With MACE-MPA-0 (machine-learned potential), we obtain for InGaScSb3 (I4mm, no. 107) a compression modulus of 45 GPa.

With SevenNet-l3i5 (machine-learned potential), we obtain for CrMoC (P3m1) an average volume per atom of 11.4 Å3/atom.

Calculations on H2O (water) (P4_2nm, no. 102) (+3.6% uniaxial strain along [001]) with r2SCAN+D3(BJ) yield an electron effective mass of 0.45 m_e.

Calculations on AgBr (silver bromide) (F-43m, no. 216) with DFT-PBE (remark: without LO-TO splitting) yield a highest-frequency Γ mode without LO–TO splitting of 97 cm-1. Experimentally, AgBr (Fm-3m) has a highest zone-centre phonon of 79 cm⁻¹ (290 K, far-infrared reflection).

With MACE-MPA-0 (machine-learned potential), we obtain for MgZn5Se6 (Cm) an average volume per atom of 24.4 Å3/atom.

Calculations on a free-standing 2D crystal of Sb2Se3 (antimony selenide) with DFT-PBEsol yield a CBM depth below vacuum of 4.57 eV.

Calculations on a free-standing 2D crystal of ordered AlSe0.5S0.5 (-2% biaxial strain in its plane) with DFT-r2SCAN yield an IP of 6.30 eV.

With DFT-PBEsol, we obtain for Au3InGa2C3 (P-62m) a crystallographic density D_x of 10.26 g cm⁻³, a mean nearest-neighbour distance of 2.069 Å, a unit cell dimension a of 6.263 Å, a c-axis lattice parameter of 4.196 Å and a mean bond length between the Au site and its 18 nearest neighbours of 3.325 Å.

With DFT-PBE, we obtain for GeSiN2O (P2_1, no. 4) (+1.5% biaxial strain in the (100) plane) a distance from Ge to its farthest first-shell neighbor of 1.856 Å and an ε_zz (z normal to the (100) plane) of -0.808 %.

With SevenNet-l3i5 (machine-learned potential), we obtain for WP (P-6m2) an average volume per atom of 14.5 Å3/atom. In experiments on WP (Pnma), the volume is 14.39 Å³/atom (diffraction).

With DFT-PBE, we obtain for HoNi5As3 (Cmcm, no. 63) a ΔE_f of -0.51 eV atom⁻¹.

Calculations on ordered HfGe0.5Si0.5O4 (Pm, no. 6) (+1.5% shear strain between [001] and [010]) with DFT-PBEsol yield a mean nearest-neighbour distance of 1.897 Å, a distance from germanium to the closest atom in its first coordination shell of 1.885 Å and a distance from Ge to its farthest first-shell neighbor of 1.979 Å.

With rSCAN, we obtain for ScInO3 (R3c, no. 161) an average volume per atom of 12.2 Å3/atom.

With Stillinger-Weber (force field), we obtain for ordered Hg0.25Zn0.75S (Cm, no. 8) an average volume per atom of 21.2 Å3/atom.

Calculations on C49 titanium disilicide (Cmcm, no. 63) with DFT-PBE yield a distance from Ti to its farthest first-shell neighbor of 2.831 Å.

With DFT-PBE, we obtain for Y2Sc2AlIn3N8 (P2) an average volume per atom of 12.6 Å3/atom.